{"formula": "EuRh₂As₂", "sg": "#139", "xc": "PBEsol", "lattice constant a [Å]": 4.019, "lattice constant c [Å]": 11.11, "density [g/cm³]": 9.395, "mean distance to the nearest neighbour [Å]": 2.591, "shortest distance between two atoms [Å]": 2.449, "expt.": "a = 4.075, c = 11.295 Å (tetragonal ThCr2Si2 type, single crystal, 298 K, X-ray diffraction)"}
{"formula": "K₂RhF₆", "case": "(10-10)-oriented film, ≈10-Å-thick layer", "xc": "PBEsol", "theoretical band gap [eV]": 0.0}
{"formula": "ReNCl4", "sg": "I4", "case": "neutral Re vacancy, 24-atom cell, from the pure elements", "xc": "PBEsol", "remark": "doubtful: it includes the strain energy of another functional's geometry", "formation energy [eV]": 6.4}
{"formula": "ZnSiCS", "sg": "#160", "xc": "PBEsol", "mean electron effective mass [m_e]": 0.32}
{"formula": "Ti₂Cu", "sg": "#139", "xc": "LDA", "density of states within about 0.2 eV of the Fermi level [states/eV per atom]": 0.648, "mean Fermi velocity [10⁵ m/s]": 3.151}
{"formula": "LaYHf₂O₇", "sg": "#74", "case": "neutral missing oxygen atom (site 3 of 4), 44-atom simulation cell, with respect to the elemental phases", "xc": "MACE-MPA-0 (machine-learned potential)", "formation energy [eV]": 5.5}
{"formula": "CaCdI₄", "sg": "#10", "case": "free-standing 2D crystal, 2-layer", "xc": "PBE+D3", "hole mass (harmonic mean over directions) [m_e]": 0.772}
{"formula": "ordered W₀.₅Mo₀.₅Ge₀.₅Si₁.₅ (110) surface", "sg": "#99", "case": "slab thickness = 4.6 Å", "xc": "PBE", "density of states within about 0.2 eV of the Fermi level [states/eV per atom]": 0.721}
{"formula": "wurtzite InSb", "xc": "SevenNet-0 (machine-learned potential)", "volume [Å³/atom]": 37, "expt.": "InSb (F-43m): volume = 33.98 Å³/atom (diffraction)"}
{"formula": "ordered Ga₀.₇₅In₀.₂₅N (010) surface", "sg": "#8", "case": "slab thickness = 5.0 Å", "xc": "HSE06@PBE", "electron affinity [eV]": 4.4}
{"formula": "L12 Ag₃In", "case": "neutral oxygen at an interstitial site, 32-atom host supercell", "xc": "r2SCAN", "remark": "doubtful", "density of states within about 0.4 eV of the Fermi level [states/eV per atom]": 0.267}
{"formula": "AgInBi (010) surface", "sg": "#44", "case": "slab thickness = 8.4 Å", "xc": "PBEsol", "theoretical band gap [eV]": 0.0}